| Crystal | Space group | Case | lab value | Method | Remark | Result |
|---|---|---|---|---|---|---|
| PaN | #225 | - | - | DFT-r2SCAN | doubtful | mean Fermi velocity 3.789 10⁵ m/s |
| FeCoPtNi | Pmmm | +1.5% uniaxial strain along [010], other dimensions held | - | DFT-PBEsol | doubtful | mean Fermi velocity 3.654 10⁵ m/s |
| Bi-II | - | - | - | DFT (LDA) | doubtful | mean Fermi velocity 12.00 10⁵ m/s; energy relative to the Cmce structure -39.94 meV/atom |
| TiCd | #129 | at the lattice parameters of TiAg | - | DFT-r2SCAN | doubtful | mean Fermi velocity 3.147 10⁵ m/s |
| L12 Pd3Fe | #221 | - | ordered moment 2.73 μB (ordered AuCu3 type, for Fe) | DFT-r2SCAN | - | mean Fermi velocity 3.897 10⁵ m/s; spin polarisation near the Fermi level -48.33 %; largest spin moment on one atom 3.504 μB |
| CdI2-type PdTe2 | - | - | - | rSCAN | doubtful | mean Fermi velocity 6.210 10⁵ m/s |
| PdPtSeTe | #25 | - | - | DFT (LDA) | - | mean Fermi velocity 3.899 10⁵ m/s |
| HfNbN2 | #187 | - | - | SCAN | doubtful | mean Fermi velocity 4.657 10⁵ m/s |
| PtNiGeSi | #99 | - | - | DFT-r2SCAN | - | mean Fermi velocity 6.864 10⁵ m/s |
| NaSn3 | #221 | uniaxially strained by -2.4% along [001] | - | PW91 | doubtful | mean Fermi velocity 7.053 10⁵ m/s |
| PbSiBi2 | P3m1 | - | - | AM05+SOC | - | mean Fermi velocity 6.196 10⁵ m/s |
| Sb | #221 | - | - | DFT (LDA) | - | mean Fermi velocity 15.87 10⁵ m/s |
| Bi2TeSe | R-3m | - | - | DFT-r2SCAN | doubtful | mean Fermi velocity 10.15 10⁵ m/s |
| B2 CoFe | #221 | - | - | revPBE | doubtful | mean Fermi velocity 3.568 10⁵ m/s |
| ordered Zr0.5Ti0.5Si | #187 | - | - | DFT-PBE | doubtful | mean Fermi velocity 3.764 10⁵ m/s |
| BiSi3 | Im-3m | -1% biaxial strain in the (001) plane | - | DFT-PBEsol | doubtful | mean Fermi velocity 8.910 10⁵ m/s |
| β′-ZnAg | #221 | - | - | LDA (VWN) | doubtful | mean Fermi velocity 14.19 10⁵ m/s |
| B2 AlCo | - | - | - | PBE+SOC | doubtful | mean Fermi velocity 2.822 10⁵ m/s |
| WNbCN | #123 | - | - | DFT (LDA) | doubtful | mean Fermi velocity 6.172 10⁵ m/s |
| ordered Hf0.5Zr0.5 | #187 | P = 4.5 GPa | - | DFT (LDA) | doubtful | mean Fermi velocity 2.973 10⁵ m/s |
| In2SbBi | P4mm | at 1.5 GPa | - | revPBE | doubtful | mean Fermi velocity 6.653 10⁵ m/s |
| GaAlNSb | #25 | - | - | DFT-PBE | - | mean Fermi velocity 7.103 10⁵ m/s |
| HfMoN2 | #164 | - | - | RPBE | - | mean Fermi velocity 3.718 10⁵ m/s; shear modulus (Hill average) 178.1 GPa; Young's modulus (Hill average) 437.4 GPa; elastic constant C11 442.8 GPa; elastic constant C12 140.4 GPa; elastic constant C13 161.3 GPa |
| MoVN2 | #123 | - | - | r²SCAN+rVV10 | - | mean Fermi velocity 4.407 10⁵ m/s |